Computed values

Calculations on Au2AgCu(103) surface (#123) with r2SCAN meta-GGA yield a γ_surf of 1.08 J/m^2. Calculations on HfThO4 (#13) with r2SCAN meta-GGA yield a computed electronic band gap of 5.02 eV. With r2SCAN meta-GGA, we obtain for Hg2Pd5Mn (#12) a rigidity modulus of 41 GPa and a Young's modulus of 112 GPa. With r2SCAN meta-GGA, we obtain for CsRh4GeSiAs (Pmmm) a ρ_calc of 7.23 g/cc, an energy of cohesion of 4.89 eV/atom and a N(E_F) of 0.326 per eV per atom. Calculations on AlAs (#173) with r²SCAN+rVV10 yield a ρ_calc of 3.66 g/cc, an energy relative to competing phases of 43 meV per atom and an energy of cohesion of 3.97 eV/atom. When AlAs (F-43m) is measured, the density is 3.79 g/cm³ (298 K) and the cohesive energy is 3.78 eV per atom (bulk 3D crystal). Calculations on RhLu3S6 (#43) with r²SCAN+rVV10 yield a net spin moment of 0.00 Bohr magnetons per atom. With r²SCANh, we obtain for ThGe (#225) a net spin moment of 0.00 Bohr magnetons per atom. With r²SCAN+rVV10, we obtain for Zn2Bi2Sb4Te4Se2S5 (#164) a mean atomic volume of 27.3 Å^3/atom. Calculations on interstitial H in Ni4MnZr (#216) with r2SCAN meta-GGA yield a H binding energy (one added atom) of -0.20 eV, a V(host + one H atom) − V(host) of 2.6 Å³, a ΔM_tot of the cell on adding one H atom of -0.47 μB and a drop in the cell's total magnetization with one H atom added of 0.47 μB. With HSE06 hybrid DFT, we obtain for BiAg5F8 (#119) a computed lowest direct bandgap of 3.53 eV. Calculations on NaAlO2 (P63/mmc) with r2SCAN meta-GGA yield a mean atomic volume of 9.4 Å^3/atom. With r2SCAN meta-GGA, we obtain for GaCoLa(001) surface (#12) a workfunction of 2.46 eV. Calculations on NaCaPd8Al2 (P4/nmm) with r2SCAN meta-GGA yield a net spin moment of 0.00 Bohr magnetons per atom. With r2SCAN meta-GGA, we obtain for Ga4AlN5 (I-4m2) a ρ_calc of 5.57 g/cc, an energy relative to competing phases of 12 meV per atom and an energy of cohesion of 4.71 eV/atom. Calculations on SrRaSi2N4 (#14) with HSE06 hybrid DFT yield a computed electronic band gap of 3.74 eV. Calculations on P2O3 (P-1) with HSE06+D3 yield a mean atomic volume of 13.4 Å^3/atom. Experiment gives P2O3 (P21/m) a volume of 16.60 Å³/atom (diffraction).